a Pourbaix diagram (r2SCAN+rVV10, with tabulated energies of ions and oxides) predicts that rhombohedral Ag$_{4}$SnTeSe$_{2}$ in No. 166 has a max. dissolved or volatilized atom fraction (O and H not counted, pH 7, E = −0.7 to 0.7 V) of 50 %, a Pilling–Bedworth ratio for the O-containing solids formed at the material's least stable point from −0.7 to 0.7 V at pH 7 of 0.0 and a largest thermodynamic driving force for aqueous decomposition at pH 7 over the −0.7 to 0.7 V potential window of 0.56 eV/atom.

r2SCAN gives Sr2CaF6 in Immm a total (electronic + ionic) dielectric constant of 7.

r2SCAN gives LiYS2 in P212121 a net magnetization of 0.0 Bohr magnetons per atom.

r2SCAN gives trigonal CrFeBe$_{4}$ in No. 164 a net magnetization of 0.0 Bohr magnetons per atom.

r2SCAN gives tetragonal SrY$_{2}$BeO$_{5}$ in No. 140 a theoretical density of 5.57 g/cm^3, an energy relative to the most stable decomposition products of 5 meV per atom and an atomization energy per atom of 6.59 eV/atom.

r2SCAN predicts that C15b HfNi$_{5}$ has a formation energy from the elements of -0.3 eV/atom.

G0W0@HSE06 gives Li2MnO2 in P-3m1 a smallest direct QP gap between same-spin bands from one-shot GW on HSE06 of 5.57 eV, a spin splitting of the conduction band edge (HSE06+G0W0) of 0.00 eV, a QP energy gap E$_{g}$ from HSE06-based G0W0 of 5.56 eV and a VBM spin splitting (G0W0, HSE06 starting point) of 0.00 eV.

PBE predicts that fluorite-type manganese difluoride has a calculated min. direct gap of 2.63 eV. In experiments on MnF2 (rutile, P42/mnm), the band gap is 9.0 eV.

r2SCAN predicts that MgCoNi in Imma has a net magnetization of 0.7 Bohr magnetons per atom.

HSE06 predicts that NbTe2Cl6 in C2/m has a calculated bandgap of 1.4 eV.

r2SCAN predicts that rhombohedral Cs$_{3}$Sc$_{4}$S$_{8}$ in No. 166 has a S p contribution to the DOS at the Fermi level of 94 %.

RPBE predicts that ThNiSn in F-43m (compare: elements) has a V$_{RPBE}$ of 24.33 Å^3/atom and a formation energy computed using the RPBE functional of -0.672 eV/atom. In the lab, ThNiSn (F-43m) shows a volume of 23.31 Å³/atom (diffraction).

vdW-DF-cx gives monoclinic magnesium tetrahydroaluminate (MgAl$_{2}$H$_{8}$) in No. 3 (nonmagnetic calculation) a cell volume per atom of 9 Å^3/atom.

PBE predicts that monoclinic Rb$_{4}$EuSi$_{2}$Se$_{6}$ in No. 5 has a net magnetization of 0.5 Bohr magnetons per atom.

HSEsol predicts that cubic AgTe$_{3}$ in No. 229 has a theoretical density of 7.46 g/cm^3 and an energy relative to the most stable decomposition products of 13 meV per atom.

r2SCAN+D4 gives triclinic C$_{5}$H$_{2}$NBrCl$_{4}$ in No. 1 a net magnetization of 0.0 Bohr magnetons per atom.

r2SCAN+rVV10 predicts that monoclinic Gd$_{3}$O$_{2}$Cl$_{5}$ in No. 11 (anion: Cl, start: crystal) (remark: the crystal is unstable) has a reaction energy for hydrolysis to HCl of -0.32 eV per H₂O.

HSE06 predicts that tetragonal BaInHO$_{2}$ in No. 123 has a calculated min. direct gap of 2.62 eV.

r2SCAN predicts that orthorhombic UNi$_{4}$Al in No. 65 has a largest local moment of 1.81 Bohr magnetons, a magnetization of 0.00 T, an absolute spin polarisation at the Fermi level of 0.0 % and an energy change from FM to the most stable non-FM ordering of -21 meV per magnetic atom.

r2SCAN predicts that rhombohedral NaSiB$_{3}$ in No. 166 has a formation energy from the elements of -0.2 eV/atom.

r2SCAN+rVV10 gives K2BaAs2 in P42/mnm a theoretical density of 3.63 g/cm^3, an energy relative to the most stable decomposition products of 95 meV per atom and an atomization energy per atom of 2.80 eV/atom.

G0W0 with spin-orbit coupling gives trigonal BaGeTeO$_{6}$ in No. 149 a calculated bandgap of 5.9 eV.

r2SCAN predicts that orthorhombic lithium metatantalate (LiTaO$_{3}$) in No. 62 has a formation energy from the elements of -2.8 eV/atom. Measurements on LiTaO3 (hexagonal, R3c) find a formation enthalpy of -1419.2 kJ/mol (298 K).

r2SCAN+rVV10 gives cubic LiTl$_{2}$InF$_{6}$ in No. 225 a net magnetization of 0.0 Bohr magnetons per atom.